DFT results

GaVC2 (P6_3mc, No. 186); PET-OMat-S (machine-learned potential); shear modulus (Hill average): 49.76 GPa; Young's modulus (Hill average): 134.8 GPa; elastic constant C11: 244.8 GPa; elastic constant C12: 136.0 GPa; elastic constant C13: 92.94 GPa; elastic constant C33: 258.7 GPa
cadmium chloride (R-3m, No. 166); rev-vdW-DF2; elastic constant C33: 24.14 GPa; elastic constant C44: 6.57 GPa; Poisson's ratio (Hill average): 0.295
tetragonal calcium titanate perovskite, -1.2% (001) biaxial strain; DFT (PBE); energy relative to the unstrained cell: 3.354 meV/atom; mean in-plane stress, positive in tension: -3.753 GPa
NbMoSi4 (Cmme, No. 67); DFT (r2SCAN); density: 5.958 g/cm³; mean distance to the nearest neighbour: 2.630 Å; lattice constant a: 4.591 Å; lattice constant b: 7.991 Å; lattice constant c: 9.153 Å; mean distance from the Nb site to its 10 nearest neighbours: 2.660 Å
ScLaBiRuO6 (R3); DFT (PBEsol); density of states within about 0.2 eV of the Fermi level: 0.419 states/eV per atom; spin polarisation near the Fermi level: -95.71 %; largest spin moment on one atom: 0.745 μB
MnPdNi6 (P4/mmm); DFT (PBE); net magnetic moment: 0.84 μB/atom
rhombohedral germanium selenide (R3m, No. 160); DFT (PBEsol); density: 5.792 g/cm³; mean distance to the nearest neighbour: 2.669 Å; lattice constant a: 3.916 Å; lattice constant c: 9.820 Å; mean distance from the Se site to its 6 nearest neighbours: 2.797 Å; vs experiment: c = 10.01 Å (powder XRD); GeSe (orthorhombic, Pnma): density 5.6 g/cm³ (298 K)
YSc4N5 (Immm, No. 71), +0.8% (001) biaxial strain; DFT (r2SCAN); longest distance from Sc to its first shell of neighbours: 2.337 Å; strain normal to the (001) plane: -0.358 %
Co2TiWO8 (Amm2, No. 38); DFT (PBE) (remark: not the ground state); net magnetic moment: 0.66 μB/atom
Ag3Bi2PSe6 (P-3m1, No. 164); PET-MAD-S 1.6 (machine-learned potential); volume: 23.3 Å³/atom
GaInPAs (R3m); DFT (PBEsol); formation energy: -0.22 eV/atom
ordered Sn0.2Si0.8C (I-4m2, No. 119), -0.75% (001) biaxial strain; DFT (PBE); calculated smallest direct gap: 1.246 eV
MnSeTe (P21/c), +2.4% uniaxial strain along [001]; DFT (PBEsol) (remark: doubtful); energy relative to the unstrained cell: 4.711 meV/atom
ordered Ba0.5Sr0.5TiO3 (Cm, No. 8), (001) biaxial strain, ε∥ = +2%, ε⊥ = 0; GLLB-SC; calculated band gap: 4.29 eV; vs experiment: Ba0.5Sr0.5TiO3 (alloy, Pm-3m): optical gap 3.96 eV (film)
InGaAlP3 (Cm, No. 8); DFT (r2SCAN); hole mass (harmonic mean over directions): 0.291 m_e
KSnAsCl2 (P-6m2); DFT (PBE); formation energy: -0.84 eV/atom
NbReSe2Te2 (P-6m2), at 3 GPa; PBE+D3(BJ); lattice constant a: 3.429 Å; lattice constant c: 12.57 Å; density: 8.978 g/cm³; mean distance to the nearest neighbour: 2.638 Å; mean distance from the Re site to its 6 nearest neighbours: 2.523 Å
aluminum niobate (P-4m2, No. 115); DFT (PBE) (remark: doubtful); hole mass (harmonic mean over directions): 1.047 m_e
Ta2NbVO10 (Pm, No. 6); HSEsol; calculated smallest direct gap: 3.021 eV
CoNi2Si6 (P-3m1, No. 164), under uniaxial strain of +1.2% in the [0001] direction; GFN1-xTB (tight binding); energy relative to the unstrained cell: 0.848 meV/atom; uniaxial stress, positive in tension: 1.341 GPa
In2GaTe3 (P-3m1, No. 164); revPBE (remark: doubtful); density of states within about 0.2 eV of the Fermi level: 0.436 states/eV per atom
Sc2Ge2Te5 (P-3m1, No. 164), +2.4% (0001) biaxial strain; rev-vdW-DF2; calculated smallest direct gap: 0.723 eV
TaMoSTe3 (P3m1, No. 156), under uniaxial strain of -1.2% in the [1-100] direction; optB88-vdW; density of states within about 0.2 eV of the Fermi level: 0.585 states/eV per atom; energy relative to the unstrained cell: 1.387 meV/atom; uniaxial stress, positive in tension: -1.454 GPa
V2HF (P-4m2, No. 115); DFT (PBE); volume: 10.4 Å³/atom